Calculated properties

We ran DFT-HSE06 on GdBr2I in Cmcm and found that its total magnetic moment per atom is 1.75 Bohr magnetons per atom.
When cubic perovskite SrFeO3 in Pm-3m (under biaxial strain of +3% in the (110) plane, other dimensions fixed) is calculated with r2SCAN+rVV10, the total magnetic moment per atom is 0.80 Bohr magnetons per atom. Experimentally, unstrained SrFeO3 (Pm-3m) has a saturation moment per atom of 0.7 μB (in a saturating field, 4 K, pulsed-field magnetization along [111]).